PBEsol gives the (100) surface of AgBiSTe [P4/nmm, No. 129] (4.7 Å film) a calculated lowest direct band-gap energy E$_{dir}$ of 0.470 eV.
PBEsol gives a Zn dopant on a Mg site (ZnMg) (site 1 of 2) in Ge$_{3}$In$_{2}$Mg$_{3}$N$_{8}$ [P$\bar{4}$, No. 81] (1 in 6) a ΔE$_{sub}$ of 1.47 eV.
r2SCAN predicts that the (11$\bar{2}$0) surface of Au$_{3}$Sr [R$\bar{3}$m, No. 166] (7.0 Å film) has an E$_{surf}$ of 0.78 J m-2.
PBEsol gives a neutral In vacancy (VIn) (site 1 of 6) in As$_{4}$In$_{6}$NP [Pm, No. 6] (24-atom cell, from the pure elements) a formation energy E$_{f}$ of 3.26 eV.
r2SCAN gives AlCrGa$_{2}$O$_{6}$ [R3, No. 146] a second-order elastic constant C$_{33}$ of 388.6 GPa, a second-order elastic constant C$_{44}$ of 116.3 GPa, a highest Γ-point phonon frequency of the simulation cell of 711.1 cm⁻¹, a maximum local spin moment of 2.564 Bohr magnetons, a local orbital moment on the most magnetic species of -0.023 Bohr magnetons and a polycrystalline Poisson's ratio ν (Hill average) of 0.283.
LDA predicts that a neutral C interstitial in Ti2FeCoSb2 [I-42d] (24-atom cell) has a DOS near E$_{F}$ (about ±0.4 eV) of 0.406 states/eV per atom, a total magnetic moment per cell of 0.000 Bohr magnetons and a maximum local spin moment of 0.000 Bohr magnetons.
LDA gives neutral O in an interstitial position (O$_\text{i}$) in ordered Zr$_{1.25}$Ti$_{0.75}$N [Pmm2, No. 25] (36-atom cell) a DOS near E$_{F}$ (about ±0.4 eV) of 0.538 states/eV per atom.
r²SCAN+SOC predicts that an In dopant on a Mg site (InMg) in MgPtSc [P31m, No. 157] (1 in 9) has a DOS near E$_{F}$ (about ±0.4 eV) of 0.670 states/eV per atom.
rSCAN predicts that In$_{2}$N$_{3}$O$_{6}$Tl [C2, No. 5] (remark: doubtful) has a hole conductivity effective mass (directional harmonic mean) of 1.172 m₀.
r²SCAN+SOC gives the (110) surface of Br$_{6}$Cs$_{2}$Ta [Fm$\bar{3}$m, No. 225] (3.8 Å film) a DOS near E$_{F}$ (about ±0.2 eV) of 1.164 states/eV per atom.
r2SCAN gives the (110) surface of Au$_{5}$Ca$_{4}$In [P4/mmm, No. 123] (7.6 Å film) an E$_{surf}$ of 0.63 J m-2.
HSE06 gives the (110) surface of Al$_{3}$Ga$_{2}$O$_{8}$ [C2/m, No. 12] (14.5 Å film) (remark: doubtful: it includes the strain energy of another functional's geometry) an E$_{surf}$ of 1.66 J m-2.
MACE-MPA-0 (machine-learned potential) predicts that Al$_{3}$BaGaO$_{7}$ [P6$_{3}$, No. 173] has a Hill shear modulus of 74.59 GPa, a polycrystalline Young's modulus (Hill) of 191.0 GPa, a highest Γ-point phonon frequency of the simulation cell of 842.6 cm⁻¹, an E$_{mix}$ (ref. BaGa$_{4}$O$_{7}$ and BaAl$_{4}$O$_{7}$, both P63/m) of 13.88 meV atom⁻¹, a polycrystalline Poisson's ratio ν (Hill average) of 0.280 and an isotropic aggregate V$_{P}$ of 7.378 km/s.
optPBE-vdW gives an As dopant on a P site (AsP) in BaO$_{8}$P$_{2}$Th [C2/c, No. 15] (1 in 8) a calculated max. energy gap near E$_{F}$ of 5.167 eV and a calculated ε(lowest unoccupied) − ε(highest occupied) of 5.167 eV.
DSH predicts that CaCl$_{3}$Li [R3c, No. 161] has a calculated max. energy gap near E$_{F}$ of 9.161 eV and a calculated ε(lowest unoccupied) − ε(highest occupied) of 9.161 eV.
r2SCAN predicts that SnPt2S2Se4 [C2/m] has a calculated lowest direct band-gap energy E$_{dir}$ of 1.291 eV.
r²SCAN+SOC predicts that the (110) surface of CuHfMoTi [P4mm, No. 99] (6.9 Å film) has a DOS near E$_{F}$ (about ±0.2 eV) of 0.972 states/eV per atom.
PBEsol gives the (11$\bar{2}$0) surface of Pb$_{4}$Se$_{4}$SnTe [R$\bar{3}$m, No. 166] (4.3 Å film) an E$_{surf}$ of 0.26 J m-2.
r2SCAN predicts that CaTiF$_{6}$ (calcium fluorotitanate) [C2/m, No. 12] has an atomic volume of 17.5 Å3/atom. Measurements on CaTiF6 (R-3m) find a volume of 16.99 Å³/atom (diffraction).
r²SCAN+rVV10 predicts that the (001) surface of HfGa2-type Al$_{2}$Ti (6.0 Å film) has a work function of 4.39 eV.
MS-B86bl predicts that a neutral Au-on-Al antisite defect (AuAl) (5-fold site) in Al$_{3}$AuLa$_{2}$Pd$_{4}$ [P$\bar{4}$m2, No. 115] (40-atom cell, from the pure elements) (remark: doubtful: it includes the strain energy of another functional's geometry) has a formation energy E$_{f}$ of 0.33 eV.
r2SCAN predicts that Sb substituting for Sn in La8CuSn2 [P-1] (1 in 6) has a DOS near E$_{F}$ (about ±0.4 eV) of 1.068 states/eV per atom.
r2SCAN predicts that the (100) surface of SrMgSn [Pnma] (8.1 Å film) has an electron affinity (EA) of 4.08 eV.
rev-vdW-DF2 predicts that Bi substituting for Sb in AuInSb [F-43m] (1 in 8) has a DOS near E$_{F}$ (about ±0.4 eV) of 0.542 states/eV per atom.
PBEsol predicts that Mo$_{3}$Ta$_{4}$W$_{4}$ [C2/m, No. 12] has a formation energy per atom of -0.09 eV/atom.
HSE12s predicts that HfMoN$_{6}$Zr$_{4}$ [Pm, No. 6] has a DOS near E$_{F}$ (about ±0.4 eV) of 0.323 states/eV per atom.
HSEsol gives AgPtSr$_{4}$ [P4/mmm, No. 123] a DOS near E$_{F}$ (about ±0.4 eV) of 0.498 states/eV per atom.
PBEsol gives the (11$\bar{2}$0) surface of ordered Hf$_{0.5}$Zr$_{0.5}$Pd$_{2}$In [P$\bar{6}$m2, No. 187] (4.5 Å film) a work function of 4.52 eV.
LDA gives a S dopant on a N site (SN) (site 4 of 4) in N$_{7}$Zr$_{8}$ [C2/m, No. 12] (1 in 14) a DOS near E$_{F}$ (about ±0.4 eV) of 0.380 states/eV per atom.
r2SCAN predicts that a Cs dopant on a Ba site (CsBa) in Ba$_{3}$Cr$_{2}$S$_{6}$ [R$\bar{3}$c, No. 167] (1 in 12) (remark: not the ground state) has a cell parameter a of 11.95 Å, a c of 12.84 Å, an avg. dopant–NN distance (8 neighbors) of 3.355 Å and a change in average atomic volume of 0.754 %.
SevenNet-l3i5 (machine-learned potential) gives AlFeGaTa$_{6}$ [P$\bar{6}$, No. 174] (remark: doubtful: the cell and its end members may not have kept one structure) an E$_{mix}$ (ref. Ta$_{6}$FeAl$_{2}$ and Ta$_{6}$FeGa$_{2}$, both P$\bar{6}$2m) of 0.317 meV atom⁻¹.
WC predicts that AgAuMg$_{2}$O$_{4}$ [Cmmm, No. 65] has a DOS near E$_{F}$ (about ±0.4 eV) of 0.292 states/eV per atom.